Calculated properties

compound	symmetry	case	functional	remark	result	measured
Eu3GaO	Pm-3m	-	r2SCAN+rVV10	-	max. atomic spin moment ms 6.533 μB	-
Hf1 N2 Nb1	#187	-	DFT-PBE	doubtful: it includes the strain energy of another functional's geometry	ΔHf -1.45 eV/atom	-
ordered Ge2.5Sn0.5N4	#6	biaxially strained by -1% in the (100) plane	DFT-PBE	-	unit-cell edge length a 8.217 Å; unit-cell parameter b 3.139 Å; lattice parameter c 8.201 Å; density 5.317 g/cm3; mean NN distance 1.861 Å; shortest Sn nearest-neighbour distance 1.976 Å	-
Pd2RuPtSi8	Pmm2	-	PET-OMat-S (machine-learned potential)	without LO-TO splitting	ω_max(Γ) 360 cm-1	-
C2 Hf3	#194	at the lattice parameters of Ti3C2	DFT-r2SCAN	-	density of electronic states g(E) within roughly 0.2 eV on either side of the Fermi level 0.152 states/eV per atom	-
Ta3Mo3N4	P4mm	+2.25% shear strain between [001] and [110]	revPBE	-	density of electronic states g(E) within roughly 0.2 eV on either side of the Fermi level 0.308 states/eV per atom	-
As2 Pd2 Sr1	#129	-	DFT-PBEsol	-	density of electronic states g(E) within roughly 0.2 eV on either side of the Fermi level 0.495 states/eV per atom	-
orthorhombic zinc silicon nitride	-	biaxially strained by +0.5% in the (001) plane	DFT-PBEsol	-	mean atomic volume 10.4 Å³/atom	-
FeCoF2Cl2	Cmmm	-	DFT-PBEsol	-	density of electronic states g(E) within roughly 0.2 eV on either side of the Fermi level 1.319 states/eV per atom; spin polarisation near the Fermi level 21.40 %; max. atomic spin moment ms 3.540 μB	-
maricite-type sodium manganese phosphate	-	biaxially strained by -1.5% in the (100) plane	DFT-r2SCAN	not the ground state	unit-cell edge length a 10.66 Å; unit-cell parameter b 6.236 Å; lattice parameter c 4.904 Å; density 3.522 g/cm3; mean NN distance 1.734 Å; shortest P nearest-neighbour distance 1.526 Å	NaMnPO4 (Pnma): a = 9.088, b = 6.904, c = 5.113 Å (diffraction, on the paper's own axes); unstrained NaMnPO4 (natrophilite, Pnma): density 3.41 g/cm³ (single crystal)
S2 Se1 Zn3	#8	-1.6% axial strain in the [100] direction	HSE06@PBE	-	calculated VBM–CBM gap 2.87 eV	-
Co1 Ni4 Si10	#71	biaxially strained by +1.2% in the (001) plane	DFT (LDA)	-	density of electronic states g(E) within roughly 0.4 eV on either side of the Fermi level 0.232 states/eV per atom	-